Computed values

tetragonal Sn₄CdSe₅ in I4/m, no. 87 was studied in PET-OMAD-S (machine-learned potential), where its G_Hill equals 20.43 GPa, its isotropic Young's modulus in the Voigt–Reuss–Hill (VRH) scheme equals 54.44 GPa, its ν (Hill average) equals 0.333, its isotropic aggregate VP equals 3.570 km/s, its S-wave velocity of the polycrystalline material equals 1.789 km/s and its θD^el equals 202.8 K.
orthorhombic Mg₃ZnSe₄ in Amm2, no. 38 (+2% isotropic strain within the (010) plane) was studied in r2SCAN, where its mean atomic volume equals 27.0 Å^3/atom.
Within PBEsol, rhombohedral NiZrO₃ in R3̄, no. 148 (+0.5% isotropic strain within the (101̄0) plane) (remark: without LO-TO splitting) is found to have a highest-frequency Γ mode without LO–TO splitting of 636 cm^-1.
LaFeGe3 in I4mm (-2.25% biaxial strain in the (001) plane, other dimensions held) was studied in r2SCAN, where its mean nearest-neighbour (NN) spacing equals 2.437 Å, its smallest first-neighbour distance of lanthanum equals 3.062 Å and its longest La–X distance (X = first-shell neighbor) equals 3.417 Å.
Within MACE-MPA-0 (machine-learned potential), tetragonal BaScSiF in P4/nmm, no. 129 (remark: without LO-TO splitting) is found to have a highest-frequency Γ mode without LO–TO splitting of 291 cm^-1.
Within optB88-vdW, hexagonal Ti₃Co₂Ir₃ in P6̄2m, no. 189 (-3.6% uniaxial strain parallel to [0001]) is found to have a density of states within about 0.2 eV of the Fermi energy of 0.986 states/eV per atom.
tetragonal LiAgIn₂S₄ in I4̄, no. 82 was studied in TASK, where its reciprocal of the direction-averaged inverse hole effective mass equals 0.701 m_0.
Within LDA, L12 Ni₃Ge (biaxially strained by -4.5% in the (111) plane, cell otherwise fixed) is found to have a computed bandgap of 0.00 eV.
Within LDA, rhombohedral RbIO₃ in R3m, no. 160 (in the unit cell of KIO₃) is found to have a computed bandgap of 1.85 eV. In the lab, unstrained RbIO3 (R3m) shows a band gap of 4.0 eV (powder).
CaO was studied in HSE12, where its computed smallest valence-to-conduction band gap at the same k-point equals 6.258 eV. Experiment gives it a smallest direct gap of 7.08 eV (assigned to Γ though others put the least direct gap at X, at an unstated temperature).
Li2Ga2S2TeSe in C2 was studied in PET-OMAD-S+D3(BJ) (machine-learned potential), where its bulk elastic modulus equals 42 GPa.
Within r2SCAN, MgCd2Zn3O6 in P3m1 is found to have a mean atomic volume of 13.2 Å^3/atom.
Within SevenNet-0 (machine-learned potential), tetragonal ScAl₂N₃ in I4̄m2, no. 119 is found to have a lowest optical-branch frequency at the BZ center (negative for an imaginary mode) of 208.0 cm^-1.
WC-type RuB (biaxially strained by +2% in the (101̄0) plane, cell otherwise fixed) was studied in SG4, where its density of states within about 0.2 eV of the Fermi energy equals 0.278 states/eV per atom, its average vF equals 6.493 10⁵ m/s, its strain energy per atom equals 19.66 meV per atom and its mean biaxial stress (tension positive) equals 15.35 GPa.
tetragonal Cu₃Te₂ in P4mm, no. 99 (in the unit cell of Ag₃Te₂) was studied in HSE06, where its computed bandgap equals 0.00 eV.
MgSnP2O8 in C2/m was studied in r2SCAN+D3(BJ), where its average electron effective mass equals 0.56 m_0.
Within PBEsol, tetragonal Mg₄PdTl in I422, no. 97 (remark: without LO-TO splitting) is found to have a highest-frequency Γ mode without LO–TO splitting of 255 cm^-1.
rhombohedral V₂CGe in R3m, no. 160 was studied in MS-B86bl (remark: doubtful: it includes the strain energy of another functional's geometry), where its E_f equals -0.51 eV/atom.
Within PBEsol, monoclinic Li₃BiSe₃S in Cm, no. 8 (remark: doubtful) is found to have a mean clamped-ion dielectric constant of 9.184 and a directionally averaged long-wavelength refractive index of 3.030.
orthorhombic Ca₂BiSb₂ in Immm, no. 71 (+1.2% isotropic strain within the (100) plane) was studied in r2SCAN, where its longest Sb–X distance (X = first-shell neighbor) equals 3.474 Å and its relative change in the (100) interplanar spacing equals -1.105 %.
Within HSE06, monoclinic Ag₂In₂TeS₃ in C2, no. 5 is found to have a computed bandgap of 1.29 eV.
Sr4AlGa3O10 in Fmm2 was studied in PBEsol, where its G_Hill equals 52.14 GPa, its isotropic Young's modulus in the Voigt–Reuss–Hill (VRH) scheme equals 136.8 GPa, its ν (Hill average) equals 0.312, its isotropic aggregate VP equals 6.037 km/s and its S-wave velocity of the polycrystalline material equals 3.155 km/s.
tetragonal Pt₈NiPd in P4/m, no. 83 (-0.8% isotropic strain within the (001) plane) was studied in r2SCAN (remark: doubtful: the cells may be in different spin or electronic states, so their differences needn't come from the stated change), where its total magnetic moment per atom equals 0.26 μB per atom.
Within MACE-MPA-0 (machine-learned potential), rhombohedral InAlPSb in R3m, no. 160 (+2.4% uniaxial strain parallel to [11̄00]) is found to have a strain energy per atom of 2.933 meV per atom and a uniaxial stress (tension positive) of 1.425 GPa.